Calculated properties

Calculations on the (311) surface of Cu (space group Fm-3m) (17.0 Å film) with PET-MAD-S 1.6 (machine-learned potential) yield a surface energy of 1.86 J/m². In the lab, Cu (Fm-3m) shows a mean surface energy of 1.65 J/m².
With DFT (PBE), we obtain for the (110) face of germanium diselenide (GeSe2) (space group I-42d) (6.4 Å film) a calculated band gap of 1.45 eV. When bulk GeSe2 (amorphous) is measured, the optical gap is 2.25 eV.
With DFT (PBE), we obtain for CrB-type vanadium monoboride(001) (space group Cmcm) (8.9 Å film) a density of states within about 0.2 eV of the Fermi level of 0.459 states/eV per atom.
Calculations on CdCu2 (space group I4/mmm) with DFT (PBE) yield a volume of 14.9 Å³ per atom.
Calculations on a neutral K interstitial in K2Ag2SeTe (space group P4mm) (24-atom cell, from the pure elements) with PET-MAD-S 1.6 (machine-learned potential) yield a defect formation energy of 0.71 eV.
With DFT (PBE), we obtain for the (010) surface of lautite (CuAsS) (space group Pnma) (3.8 Å film) a work function of 4.99 eV.
With MS2, we obtain for alpha-titanium(0001) (space group P63/mmc) (4.6 Å film) (remark: doubtful: it includes the strain energy of another functional's geometry) a surface energy of 2.18 J/m². In experiments on Ti (P63/mmc), the mean surface energy is 1.7 J/m².
Calculations on Ga2Al2As3P (space group Fmm2) with PET-MAD-S 1.6 (machine-learned potential) yield an energy of mixing from GaAlP2 and GaAlAs2 in the P-4m2 structure of 3.815 meV/atom.
Calculations on the In(Si) defect in willemite-II silicon nitride (1 in 12) with DFT (PBE) (remark: doubtful) yield a net spin moment of the cell of 0.006 μB and a largest spin moment on one atom of 0.000 μB.
Calculations on a film with its surfaces parallel to the (100) planes of ScAg2 (about 7 Å thick) with DFT (PBEsol) yield a work function of 3.67 eV.
Calculations on rhombohedral antimony triiodide with PBEsol+D3 (remark: doubtful: it includes the strain energy of another functional's geometry) yield an energy of formation of -0.71 eV per atom. As measured, SbI3 (R-3) has a formation enthalpy of -100.4 kJ/mol (298 K).
Calculations on the neutral Al(Hf) defect (next to 1 C and 1 N) in Hf6Al2CN (space group C2/m) (30-atom cell) with DFT (PBEsol) yield a density of states within about 0.4 eV of the Fermi level of 0.534 states/eV per atom.
With r2SCAN meta-GGA, we obtain for Lu substituting for Ca in CsCaCl3 (space group Cmmm) (under -1.5% of biaxial strain in the (110) plane (on the ordered crystal's own axes), 1 in 6) a largest spin moment on one atom of 0.227 μB.
Calculations on Fe2CoPt2Mn3 (space group C2/m) with MACE-MPA-0 (machine-learned potential) yield a volume of 13.2 Å³ per atom.
With rVV10, we obtain for ScBiSb2Te6 (space group Cm) an energy of formation of -0.40 eV per atom.
With DFT (PBE), we obtain for the neutral W(S) defect in WSSe (space group P-6m2) (24-atom cell, from the pure elements) (remark: doubtful: it includes the strain energy of another functional's geometry) a defect formation energy of 6.40 eV.